Calculated properties

CsRbLi$_{3}$I$_{5}$ in No. 8
functional: BEEF-vdW
calculated smallest direct gap: 3.930 eV

Sr$_{4}$HfGe$_{3}$O$_{12}$ in No. 2
functional: GW (G₀W₀@HSE06)
calculated smallest direct gap: 4.974 eV

CaClI in No. 12
functional: GW (G₀W₀@HSE06)
calculated smallest direct gap: 6.759 eV

LaCuSeTe in R-3m
functional: r²SCANh
calculated smallest direct gap: 1.545 eV

K2NiF4-type Rb2ZnF4 in I4/mmm
functional: HSE12
calculated smallest direct gap: 8.512 eV

SnSi$_{2}$Ge$_{3}$ in No. 119, +2% axial strain in the [001] direction
functional: LC-ωPBE
calculated smallest direct gap: 5.343 eV

Ag$_{2}$InF$_{5}$ in No. 71
functional: hybrid DFT (HSE06)
calculated smallest direct gap: 2.804 eV

Pb$_{2}$SeBr$_{2}$ in No. 166
functional: GLLB-SC
calculated smallest direct gap: 2.604 eV

InGa3PAs3 in Pmm2
functional: hybrid DFT (HSE06)
calculated smallest direct gap: 1.159 eV

CaF2 in Fm-3m
functional: WC
calculated smallest direct gap: 7.534 eV
experimental value: smallest direct gap 11.7 eV (fluorite, single crystal, Γ15-Γ1 interband transition, above exciton peak, reflection spectra)

SrCO$_{3}$ in No. 160
functional: DD-r²SCANH
calculated smallest direct gap: 8.445 eV

RbCsSc2S4 in P-6m2
functional: DSH
calculated smallest direct gap: 4.321 eV

Na$_{2}$MoO$_{2}$Se$_{2}$ in No. 15, with the lattice vectors of Na$_{2}$MoO$_{2}$S$_{2}$
functional: HISS
remark: doubtful: it relaxed to a cell whose proportions differ from the given one's by over 8%
calculated smallest direct gap: 2.640 eV

Na$_{2}$Li$_{2}$SrP$_{2}$ in No. 166
functional: M05-2X
calculated smallest direct gap: 3.754 eV

YN in No. 194
functional: AM05
calculated smallest direct gap: 0.883 eV
experimental value: YN (Fm-3m): smallest direct gap 1.45 eV (powder, optical absorption edge)

InGaAlP$_{3}$ in No. 156, +1% biaxial strain parallel to (0001)
functional: DD-RSH-CAM
calculated smallest direct gap: 1.881 eV

ordered W$_{0.5}$Mo$_{0.5}$O$_{3}$ in No. 160, -1% axial strain in the [0001] direction
functional: hybrid DFT (HSE06)
calculated smallest direct gap: 3.454 eV
energy relative to the unstrained cell: 0.666 meV/atom
uniaxial stress, positive in tension: -1.520 GPa

Cu$_{2}$ZrCl$_{6}$ in No. 148
functional: HSE06+D3
calculated smallest direct gap: 3.180 eV

GaAl$_{3}$As$_{2}$Sb$_{2}$ in No. 156
functional: hybrid DFT (HSE06)
calculated smallest direct gap: 0.405 eV

high-pressure orthorhombic FeP$_{4}$
functional: DD-RSH-CAM
calculated smallest direct gap: 1.777 eV
experimental value: FeP4 (monoclinic, P21/c): band gap 0.32 eV (300 K, thermal gap, twice the resistivity activation energy, resistivity vs temperature)

SiC in No. 187, -3% axial strain in the [0001] direction
functional: GFN1-xTB (tight binding)
calculated smallest direct gap: 2.173 eV
experimental value: unstrained SiC (cubic, F-43m): smallest direct gap 6.0 eV (300 K)

POFCl$_{2}$ in No. 14, 8 GPa
functional: DD-RSH-CAM
calculated smallest direct gap: 9.505 eV

SbSBr in No. 12, 8 GPa
functional: DFT-LDA
calculated smallest direct gap: 1.220 eV
experimental value: SbSBr (SbSI type, Pnma) at ambient pressure: band gap 2.22 eV

AgNO$_{3}$ in No. 167
functional: hybrid DFT (HSE06)
calculated smallest direct gap: 3.876 eV